First-principles data

With DFT (r2SCAN), we obtain for trigonal rubidium potassium zinc antimonide (RbKZn2Sb2) [P-3m1, trigonal] a V/N of 32 Å³/atom.
Calculations on Cu<sub>2</sub>NbHfSi<sub>4</sub> [No. 99] with hybrid DFT (HSE06) yield a V/N of 15 Å³/atom.
Calculations on Cu<sub>4</sub>RhNb [No. 216] (at 6 GPa) with r²SCAN-L yield a V/N of 13 Å³/atom.
Calculations on Gd<sub>2</sub>Si<sub>2</sub>O<sub>7</sub> [No. 12] (-0.75% biaxial strain in the (100) plane) with DFT (PBEsol) yield a V/N of 13 Å³/atom. Measurements on unstrained Gd2Si2O7 (P-1) find a volume of 12.29 Å³/atom (diffraction).
With HISS, we obtain for Hf3C2N [I4/mmm] a V/N of 12 Å³/atom.
With SevenNet-l3i5 (machine-learned potential), we obtain for PbSrTl<sub>2</sub>Br<sub>6</sub> [No. 146] a V/N of 41 Å³/atom.
With rev-vdW-DF2, we obtain for HfBC [No. 194] a V/N of 9 Å³/atom.
Calculations on ZnHgCdSe<sub>3</sub> [No. 25] with DFT (r2SCAN) yield a V/N of 27 Å³/atom.
Calculations on Cd2Zn4Se4STe [P1] with DFT (r2SCAN) yield a V/N of 25 Å³/atom.
With DFT (r2SCAN), we obtain for Mn<sub>2</sub>Ti [No. 139] a V/N of 12 Å³/atom. In experiments on Mn2Ti (P63/mmc), the volume is 13.38 Å³/atom (diffraction).
With hybrid DFT (HSE06), we obtain for B2 CuPd [No. 221] (at 8 GPa) a V/N of 13 Å³/atom. When CuPd (Pm-3m) at ambient pressure is measured, the volume is 13.34 Å³/atom (diffraction).
Calculations on Cs3LaY2S6 [Cm] with DFT (PBEsol) yield a V/N of 29 Å³/atom.
Calculations on PbSr<sub>3</sub>O<sub>4</sub> [No. 38] with DFT (r2SCAN) yield a V/N of 17 Å³/atom.
With SevenNet-l3i5 (machine-learned potential), we obtain for AlNiRuNb [No. 119] a V/N of 14 Å³/atom.
Calculations on D0a Cu<sub>3</sub>Ti (-1.5% uniaxial strain along [100]) with DFT (LDA) yield a V/N of 12 Å³/atom.
With DFT (PBEsol), we obtain for Ga<sub>3</sub>NAs<sub>2</sub> [No. 156] (at 1.5 GPa) a V/N of 18 Å³/atom.